- hexagonal manganese diboride (P6/mmm): PBEsol D(E) averaged from about 0.4 eV below to about 0.4 eV above E$_{F}$ 0.262 states/eV per atom, largest local spin magnetic moment μ$_{spin}$ 2.113 μB [measured: ordered moment 2.6 μB (powder, for Mn, neutron diffraction)]
- hexagonal Mg$_{10}$CdPb (P-62m): PBE D(E) averaged from about 0.4 eV below to about 0.4 eV above E$_{F}$ 0.392 states/eV per atom
- trigonal PbSi$_{5}$C$_{5}$Sn (P3m1), under 1 GPa: r2SCAN (remark: doubtful) D(E) averaged from about 0.4 eV below to about 0.4 eV above E$_{F}$ 0.117 states/eV per atom
- monoclinic Mn$_{2}$PdCdSb$_{2}$ (Pm): PBEsol (remark: doubtful: the cells may differ in a second way, such as a distortion that only some of them made, so their differences needn't come from the stated change) D(E) averaged from about 0.4 eV below to about 0.4 eV above E$_{F}$ 0.585 states/eV per atom, spin polarization near the Fermi level -1.79 %, largest local spin magnetic moment μ$_{spin}$ 3.516 μB
- CrTiCN (Cm): LDA D(E) averaged from about 0.4 eV below to about 0.4 eV above E$_{F}$ 0.550 states/eV per atom, largest local spin magnetic moment μ$_{spin}$ 1.399 μB
- hexagonal Y$_{10}$Ge$_{3}$Si$_{3}$ (P-62m): r2SCAN D(E) averaged from about 0.4 eV below to about 0.4 eV above E$_{F}$ 0.531 states/eV per atom
- hexagonal Nb$_{3}$Ti$_{2}$Ge$_{3}$ (P6$_{3}$/mcm): revTPSS D(E) averaged from about 0.4 eV below to about 0.4 eV above E$_{F}$ 0.865 states/eV per atom
- trigonal Au$_{4}$Pd$_{5}$Sn$_{3}$ (P3m1), in the Au$_{4}$Cu$_{5}$Sn$_{3}$ lattice: PBEsol D(E) averaged from about 0.4 eV below to about 0.4 eV above E$_{F}$ 0.381 states/eV per atom
- trigonal TiTa$_{7}$Al$_{2}$C$_{6}$ (P3m1): r2SCAN+rVV10 D(E) averaged from about 0.4 eV below to about 0.4 eV above E$_{F}$ 0.244 states/eV per atom
- monoclinic HfZrNb$_{2}$O$_{8}$ (Pm): RPBE (remark: doubtful) D(E) averaged from about 0.4 eV below to about 0.4 eV above E$_{F}$ 0.451 states/eV per atom
- hexagonal Hf$_{2}$Ru$_{2}$AsP (P-6), +1% equibiaxial strain in (0001): LDA D(E) averaged from about 0.4 eV below to about 0.4 eV above E$_{F}$ 0.526 states/eV per atom, energy difference ΔE with respect to the unstrained lattice 3.158 meV per atom, direction-averaged in-plane stress σ$_{ip}$ (positive for tension) 3.432 GPa
- rhombohedral As$_{8}$Te$_{9}$ (R-3m), -0.5% equibiaxial strain in (0001): PBE+D3(BJ) D(E) averaged from about 0.4 eV below to about 0.4 eV above E$_{F}$ 0.185 states/eV per atom, energy difference ΔE with respect to the unstrained lattice 0.384 meV per atom, direction-averaged in-plane stress σ$_{ip}$ (positive for tension) -0.475 GPa
- TiTaSi2 (Pm): r2SCAN D(E) averaged from about 0.4 eV below to about 0.4 eV above E$_{F}$ 0.484 states/eV per atom
- orthorhombic WVO$_{4}$ (Pmma), spin polarization neglected: PBE D(E) averaged from about 0.4 eV below to about 0.4 eV above E$_{F}$ 0.593 states/eV per atom
- orthorhombic Sr$_{2}$Cu$_{3}$InO$_{7}$ (Pmmm), -1% uniaxial strain parallel to [001]: PBEsol D(E) averaged from about 0.4 eV below to about 0.4 eV above E$_{F}$ 0.296 states/eV per atom
- monoclinic Ti$_{4}$Nb$_{2}$C$_{3}$N$_{3}$ (Pm), -0.8% equibiaxial strain in (001): r2SCAN D(E) averaged from about 0.4 eV below to about 0.4 eV above E$_{F}$ 0.313 states/eV per atom, energy difference ΔE with respect to the unstrained lattice 2.437 meV per atom, direction-averaged in-plane stress σ$_{ip}$ (positive for tension) -4.568 GPa
- Li2TaNbP2Cl2 (P-6m2): PBE+D3(BJ) D(E) averaged from about 0.4 eV below to about 0.4 eV above E$_{F}$ 0.584 states/eV per atom
- Co2ZnO3 (C2/m), no spin: WC D(E) averaged from about 0.4 eV below to about 0.4 eV above E$_{F}$ 1.073 states/eV per atom
- WS2 (Pa-3), at 3 GPa: GFN1-xTB (tight binding) D(E) averaged from about 0.4 eV below to about 0.4 eV above E$_{F}$ 1.210 states/eV per atom, enthalpy difference with respect to the R3m structure 463.0 meV per atom
- hP12-WB2 (P63/mmc): WC D(E) averaged from about 0.4 eV below to about 0.4 eV above E$_{F}$ 0.280 states/eV per atom
- monoclinic Hf$_{2}$CN (Pm), sheared by +3.6% between the [001] and [100] axes: r2SCAN D(E) averaged from about 0.4 eV below to about 0.4 eV above E$_{F}$ 0.210 states/eV per atom, energy difference ΔE with respect to the unstrained lattice 9.752 meV per atom, shear stress τ 7.254 GPa
- V4InC3 (P63/mmc): WC+SOC D(E) averaged from about 0.4 eV below to about 0.4 eV above E$_{F}$ 0.473 states/eV per atom
- GeBiSbTe₄ (C2/m), under biaxial strain of +2% in the (001) plane: WC (remark: doubtful: the average over energy may be far from the value at the Fermi level itself, and can even change the other way) D(E) averaged from about 0.4 eV below to about 0.4 eV above E$_{F}$ 0.441 states/eV per atom
- orthorhombic InCu$_{3}$O$_{2}$ (Cmme): r2SCAN D(E) averaged from about 0.4 eV below to about 0.4 eV above E$_{F}$ 0.200 states/eV per atom
- hexagonal Ru$_{7}$B$_{3}$ (P6$_{3}$mc): LDA D(E) averaged from about 0.4 eV below to about 0.4 eV above E$_{F}$ 0.868 states/eV per atom
- monoclinic W$_{6}$C$_{5}$ (C2/m), +1% uniaxial strain parallel to [100]: LDA D(E) averaged from about 0.4 eV below to about 0.4 eV above E$_{F}$ 0.344 states/eV per atom, energy difference ΔE with respect to the unstrained lattice 1.748 meV per atom, uniaxial stress (+ tensile, − compressive) 5.286 GPa
- orthorhombic CaCo$_{2}$O$_{4}$ (Cmcm): LDA (remark: doubtful) D(E) averaged from about 0.4 eV below to about 0.4 eV above E$_{F}$ 0.607 states/eV per atom
- trigonal Ti$_{5}$S$_{7}$Se$_{3}$ (P3m1), in the Hf$_{5}$S$_{7}$Se$_{3}$ lattice: optB88-vdW (remark: doubtful) D(E) averaged from about 0.4 eV below to about 0.4 eV above E$_{F}$ 0.257 states/eV per atom
- orthorhombic SiWO$_{5}$ (Pmma): PBEsol D(E) averaged from about 0.4 eV below to about 0.4 eV above E$_{F}$ 0.307 states/eV per atom
- HfWSe4 (Pc): PBE D(E) averaged from about 0.4 eV below to about 0.4 eV above E$_{F}$ 0.500 states/eV per atom
- trigonal W$_{3}$VS$_{7}$Se (P3m1), -1% equibiaxial strain in (0001): PBE+D3(BJ) D(E) averaged from about 0.4 eV below to about 0.4 eV above E$_{F}$ 0.187 states/eV per atom, spin polarization near the Fermi level -19.06 %, largest local spin magnetic moment μ$_{spin}$ 0.633 μB, energy difference ΔE with respect to the unstrained lattice 3.267 meV per atom, direction-averaged in-plane stress σ$_{ip}$ (positive for tension) -2.885 GPa
- trigonal Sn$_{6}$C$_{5}$Ge (P3m1), under 4.5 GPa: r2SCAN D(E) averaged from about 0.4 eV below to about 0.4 eV above E$_{F}$ 0.167 states/eV per atom